First-principles data

## ZrSe3 [P21/m]
r2SCAN+D4 results
calculated band gap: 0.70 eV
measured: optical gap 1.25 eV (ZrSe3 type)

## BiICl₂ [C2/m, #12]
DD-r2SCANH with spin-orbit coupling results
calculated band gap: 2.87 eV

## Cs₂AgSbCl₆ double perovskite [Fm3̄m, #225]
r2SCAN+rVV10 results
calculated band gap: 1.56 eV

## orthorhombic LaGaO₃
an optimally tuned hybrid with spin-orbit coupling results
calculated band gap: 5.97 eV
measured: band gap 4.4 eV (orthorhombic perovskite)

## CsI₂Br [Pnma, #62]
r2SCAN+rVV10 results
calculated band gap: 2.17 eV

## NaMoO₂(PO₄) [Fddd, #70]
DD-r2SCANH with spin-orbit coupling results
calculated band gap: 6.39 eV

## NaBH₃ [C2/m, #12]
PBE0 results
calculated band gap: 6.55 eV

## hexagonal LaBr₃
hybrid DFT (HSE06) results
calculated band gap: 4.65 eV
measured: band gap 5.9 eV

## vacancy-ordered double perovskite Rb₂PdCl₆
hybrid DFT (HSE06) results
calculated band gap: 2.57 eV

## HfSnO₄ [Pmmm, #47]
hybrid DFT (HSE06) results
calculated band gap: 3.87 eV

## TiNF [R3̄m, #166]
r2SCAN+D4 results
calculated band gap: 1.81 eV

## NaBaSb [P6̄2m, #189]
hybrid DFT (HSE06) results
calculated band gap: 1.35 eV

## CsWPt5Tl2 [P4/mmm]
r2SCAN+rVV10 results
calculated band gap: 0.00 eV

## SrCrO₄ [P2₁/m, #11]
r2SCAN+rVV10 results
calculated band gap: 2.79 eV
measured: SrCrO4 (P21/c): optical gap 2.45 eV (taken as an indirect gap, at an unstated temperature, by optical absorption, on a single crystal)

## ThNH [R3̄m, #166]
hybrid DFT (HSE06) results
calculated band gap: 2.65 eV

## ZnTiSb₂O₆ [R3, #146]
hybrid DFT (HSE06) results
calculated band gap: 3.40 eV

## Ac₂ZrSe₅ [Pnma, #62]
hybrid DFT (HSE06) results
calculated band gap: 1.71 eV

## Hf₂RhAu [P4/nmm, #129]
DFT (r2SCAN) results
calculated band gap: 0.00 eV

## CsRb₂BN₂ [P6₃/mmc, #194]
hybrid DFT (HSE06) results
calculated band gap: 2.30 eV

## La₃CuBeS₆ [P6₃, #173]
hybrid DFT (HSE06) results
calculated band gap: 2.34 eV

## Ag2PbO2 [C2/c]
hybrid DFT (HSE06) results
calculated band gap: 2.13 eV

## Pt₃AuBi₈ [R3̄, #148]
r2SCAN+rVV10 results
calculated band gap: 0.00 eV

## LaYCu₄ [P6/mmm, #191]
DFT (r2SCAN) results
calculated band gap: 0.00 eV

## Cs2S2O3·H2O [C2/m]
r2SCAN+rVV10 results
calculated band gap: 4.67 eV

## TlSbO₃ [R3̄, #148]
hybrid DFT (HSE06) results
calculated band gap: 3.27 eV

## Th₂Pt₄B₄C₂H [Cm, #8], spin polarisation off
DFT (r2SCAN) results
calculated band gap: 0.00 eV

## BeGa₂O₄ [I4̄2d, #122]
DFT (r2SCAN) results
calculated band gap: 3.57 eV

## MoSi2-type Ti₂Pd
r2SCAN+rVV10 results
calculated band gap: 0.00 eV

## AlSi₃₄BC₃₄N₂ [P3m1, #156]
DFT (r2SCAN) results
calculated band gap: 2.43 eV

## AgTe₂I [P2₁/c, #14]
hybrid DFT (HSE06) results
calculated band gap: 1.70 eV

## HfSe3 [P21/m]
vdW-DF-cx results
calculated band gap: 0.00 eV
measured: band gap 1.02 eV

## Al₄As₂Se₃ [Imm2, #44]
hybrid DFT (HSE06) results
calculated band gap: 2.11 eV